DFT results

With r2SCAN, we obtain for the (110) surface of B2 PdAl (Pm-3m) a surface energy σ of 1.3 J/m2.

With r2SCAN, we obtain for a (100)-oriented surface of Ga3AlO6 (#8) a surface energy σ of 0.8 J/m2.

With r²SCAN+rVV10, we obtain for PbSnTe2 (R-3m) a total magnetic moment per atom of 0.0 μB per atom.

Calculations on a (01-12)-oriented surface of Sr2H2Te (#164) with r2SCAN yield a surface energy σ of 0.4 J/m2.

With r2SCAN, we obtain for Zr6ON2 (#162) a mean atomic volume of 16 Å^3/atom.

Calculations on RbKZnI4 (#11) with HSE06 yield a calculated smallest direct gap of 4.20 eV.

Calculations on Mg2Rh3Sb (P-3m1) with r2SCAN yield a degree of elongation of the equilibrium particle shape of 1, an equilibrium morphology flatness of 1.012, a percentage of total facet area from the dominant form in the equilibrium morphology of 48 %, an average surface energy γ_avg of the Wulff particle of 1.38 J/m2, a formation energy of a 5 nm nanoparticle of -0.466 eV atom⁻¹ and a particle sphericity from the Wulff construction of 0.92.

Calculations on He_i in NaCl-type ThS with r2SCAN yield a M_tot(host cell + one He atom) − M_tot(host cell) of 0.00 Bohr magnetons.

With r2SCAN, we obtain for Ag8Cd15Al8TaO32 (I-4) a ΔE_f of -1.7 eV atom⁻¹.

Calculations on Ti4MoCo (#65) with PBEsol yield a total magnetic moment per atom of 0.0 μB per atom.

Calculations on LuGe2 (Cmcm) with r2SCAN yield a total magnetic moment per atom of 0.0 μB per atom.

Calculations on CrNi15Sb4 (#11) with r2SCAN yield a calculated band gap E_g of 0.0 eV.

Calculations on Cs2LiPSe4 (Fddd) with r2SCAN yield a ρ_calc of 3.71 g/cm³, a decomposition energy ΔE_d (compound minus competing phases) of -30 meV/atom and an atomisation energy per atom of 3.12 eV atom⁻¹.

Calculations on a (31-2)-oriented surface of LaAc4Pt4 (#12) with r2SCAN yield a surface energy σ of 0.7 J/m2.

Calculations on BaGaSi (#187) with r2SCAN yield a mean E_vac for a set of vacancies of 1.59 eV.

In experiments on CuCoO2 (R-3m), the volume is 10.05 Å³/atom (diffraction). Calculations on CuCoO2 (#194) with PBEsol yield a mean atomic volume of 10 Å^3/atom.

With r2SCAN, we obtain for Mg2GeSiN4 (#31) a high-frequency dielectric constant ε_∞ (r2SCAN) of 4.39.

With r2SCAN, we obtain for Zr10N8H (#2) a ΔE_f of -1.7 eV atom⁻¹.

Experiment gives BaNb2O6 (C2221) a band gap of 3.77 eV (powder, diffuse reflectance). Calculations on BaNb2O6 (#20) with HSE06 yield a calculated band gap E_g of 4.6 eV.

With band alignment in G0W0 (on r²SCAN's bands), we obtain for a (0001)-oriented surface of Y2O2Se (#164) an E_vac − E_VBM at the G0W0 level of 5.85 eV and an EA (G0W0) of 1.92 eV.

With r2SCAN, we obtain for In2(CN2)3 (#167) a bulk elastic modulus of 82 GPa.

With r2SCAN, we obtain for a (010)-oriented surface of Tb(SO3)F (#11) a surface energy σ of 0.5 J/m2.

With HSE06, we obtain for Hg2SiO4 (#70) a calculated smallest direct gap of 2.96 eV.

Calculations on Ba2Sr2Au3 (Cmcm) with r2SCAN yield an elastic shear modulus of 12 GPa and an E of 31 GPa.